| Formula | Space group | Functional | Incompressibility [GPa] | measured |
|---|---|---|---|---|
| Sr9Sn3N2 | P-3m1 | r²SCAN+rVV10 | 36 | - |
| In$_2$Mn$_2$O$_7$ | Fd$\bar{3}$m | r²SCAN | 224 | bulk modulus = 240 GPa (powder, high-pressure X-ray diffraction) |
| Pt$_2$MnTi | P4/mmm | r²SCAN | 190 | - |
| ZrSc$_2$N$_3$ | Immm | r²SCAN+rVV10 | 235 | - |
| monoclinic Nb$_6$C$_5$ | - | r²SCAN | 248 | - |
| AlFe$_2$ | P$\bar{3}$m1 | r²SCAN | 155 | - |
| Lu$_2$BaO$_4$ | Pnma | r²SCAN+rVV10 | 139 | - |
| MgCaS$_2$ | R$\bar{3}$m | r²SCAN | 70 | - |